| compound | space group | theory | elastic modulus C<sub>33</sub> [GPa] | elastic modulus C<sub>44</sub> [GPa] | elastic modulus C<sub>66</sub> [GPa] | expt. |
|---|---|---|---|---|---|---|
| TiFe | Pm-3m, cubic | revPBE+D3 | 427 | 90.9 | 90.9 | C44 74.9 GPa (B2 (CsCl type), ultrasonic resonance and velocity) |
| K2SO4 | Pnma | PBE+D3 | 57.1 | 11.7 | 19.2 | - |